Computed values

crystal, space group, case, functional, result, observed
VFeO4, F-43m, -, DFT-r2SCAN, largest site-resolved magnetic moment 3.64 μ_B; μ_0M_s 0.00 T; energetic preference for ferromagnetism over the lowest-lying alternative ordering -33 meV per magnetic atom, "VFeO4 (P-1): ordered moment = 4.51 μB (for Fe, the largest of three sites, along the ellipse's major axis, at 2 K, by neutron diffraction)"
Bi3CaK2, P63/mmc, nonmagnetic calculation, DFT-PBE, density 5.67 g/cc; cohesive energy (E_coh) 2.38 eV atom⁻¹; density of states at the Fermi level 0.26 per eV per atom, -